Simulation summary

Task: estimate the GFN1-xTB (tight binding) result for bronze-phase titania ((100)-plane biaxial strain: +1.5%).
Answer: volume per atom 10.8 Å³/atom
In experiments on unstrained TiO2 (P42/mnm), the volume is 10.40 Å³/atom (diffraction).

Task: estimate the DFT (r2SCAN) result for YSc2GaN4 (space group R3m, #160).
Answer: volume per atom 11.7 Å³/atom

Q: What does MACE-MPA-0 (machine-learned potential) give for WSn2 (space group P6_422, #181)?
A: The volume per atom is 19.3 Å³/atom.

Task: estimate the hybrid DFT (HSE06) result for a two-dimensional structure of WMoO6 (uniaxially strained by +1.5% along a shortest lattice vector, transverse dimensions unchanged).
Answer: calculated band gap 2.39 eV

Q: What does PBE0@PBE give for Sr2Zr2O3Se3 (space group Pmmm, #47)?
A: The calculated smallest valence-to-conduction band gap at the same k-point is 2.579 eV.

Task: estimate the PET-OMat-S (machine-learned potential) result for CoPt4Pd3Si8 (space group Pm, #6) (uniaxially strained by +2.4% along [100]).
Answer: volume per atom 14.9 Å³/atom

Task: estimate the DFT (PBEsol) result for IrCuNiAl3 (space group P4mm).
Answer: enthalpy of formation -0.62 eV per atom

Task: estimate the DFT (PBE) result for α-quartz SiO2 (space group P3221) (remark: doubtful).
Answer: m_h* (harmonic average over directions) 3.323 mₑ

Q: What does DFT (PBEsol) give for Hf3TiNb2N6 (space group P-3m1, #164) ((0001)-plane biaxial strain: -0.75%)?
A: The density of states within about 0.4 eV of the Fermi energy is 0.361 states/eV per atom, the strain energy is 1.992 meV per atom and the average in-plane stress (σ_xx + σ_yy)/2 (tensile > 0) is -3.741 GPa.

Task: estimate the DFT (LDA) result for wurtzite aluminum arsenide (space group P6_3mc, #186).
Answer: θ_D from elastic constants 381.4 K
Experimentally, AlAs (sphalerite, F-43m) has a Debye temperature of 417 K.

Task: estimate the PW91 result for LaAgBiSb (space group P4/nmm, #129).
Answer: volume per atom 27.9 Å³/atom

Task: estimate the SevenNet-0 (machine-learned potential) result for Rb2Co3S4 (space group Fmmm, #69).
Answer: volume per atom 21.2 Å³/atom